tetragonal Ga4P2AsSb (No. 82), (110) plane strained biaxially by +1.6% | HSE06@PBE | computed lowest direct bandgap 1.218 eV
MgCu2N2 (P-3m1) | DFT-PBE | average volume per atom 10.7 Å^3/atom
orthorhombic Ta2O5 (No. 65) | PW91 | hole effective mass (harmonic mean over directions) 2.268 m_0
tetragonal HgCd2Te3 (No. 119), -2.4% biaxial (001) strain at constant perpendicular cell length | PET-OMAD-S (machine-learned potential) | min. optical phonon freq. at Γ (imag. as negative) 14.02 cm⁻¹
cubic LiH (No. 225), (001) plane strained biaxially by -1% | PET-OMAD-S (machine-learned potential) | elastic strain energy 0.451 meV per atom | mean in-plane stress σ∥ (positive = tensile) -0.924 GPa
Nb3Sn (Pm-3n), on the lattice of Nb3Ge | DFT-PBE | density of states N(E) averaged over approximately EF ± 0.2 eV 1.334 states/eV per atom
Nb5N6 (P63/mcm), -3% biaxial strain in the (0001) plane | DFT (r2SCAN) | lattice parameter a 5.053 angstrom | unit-cell edge length c 10.59 angstrom | crystal density 7.778 g/cm³ | mean nearest-neighbour distance 2.127 angstrom | shortest bond length from N to its first coordination sphere 2.117 angstrom | maximum first-shell bond length around nitrogen 2.171 angstrom [experiment: unstrained Nb5N6 (P63/mcm): a = 5.193, c = 10.38 Å (diffraction)]
cubic TiP (No. 225) | AM05 | elastic stiffness coefficient c44 57.51 GPa | ν_VRH 0.251 | polycrystalline longitudinal sound velocity 7.796 km/s | polycrystalline transverse sound velocity 4.495 km/s | θD from elastic constants 603.7 K
monoclinic CoLiF4 (No. 14), under uniaxial strain of -1% in the [100] direction | PBE0 (remark: not the ground state) | net spin moment 0.67 μB per atom
cubic TiBaO3 (No. 221), under uniaxial strain of +2% in the [001] direction | hybrid DFT (HSE06) | computed lowest direct bandgap 3.201 eV [experiment: unstrained TiBaO3 (Pm-3m): band gap = 3.41 eV (thermal gap from high-temperature equilibrium conductivity (above 600 C), conductivity minimum vs PO2)]
monoclinic TiHfY2O7 (No. 8) | DFT-PBE | hole effective mass (harmonic mean over directions) 1.548 m_0
tetragonal NbAs2 (No. 139) | DFT (LDA) | average volume per atom 16.2 Å^3/atom [experiment: NbAs2 (C2/m): volume = 18.01 Å³/atom (295 K, diffraction)]
monoclinic W2GaCuO8 (No. 3), -3% axial strain along [100] at fixed cross-section | DFT-PBE | mean nearest-neighbour distance 1.896 angstrom | shortest bond length from O to its first coordination sphere 1.823 angstrom | maximum first-shell bond length around oxygen 2.201 angstrom
tetragonal NbYO4, under an applied pressure of 5 GPa | HSE06@PBE | computed E_gap 5.86 eV [experiment: NbYO4 (C2/c): optical gap = 4.4 eV (at an unstated temperature, from Tauc plots of transmittance, on a single crystal)]
monoclinic Ni3CoSi2 (No. 11), (001) plane strained biaxially by +2.4% | DFT-PBEsol | lattice parameter a 5.067 angstrom | b-axis length 3.739 angstrom | unit-cell edge length c 6.859 angstrom | crystal density 7.442 g/cm³ | mean nearest-neighbour distance 2.282 angstrom | shortest bond length from Si to its first coordination sphere 2.246 angstrom
monoclinic VCrTe4 (No. 10), applied [010]–[001] shear of +5.4% | vdW-DF-cx | net spin moment 0.61 μB per atom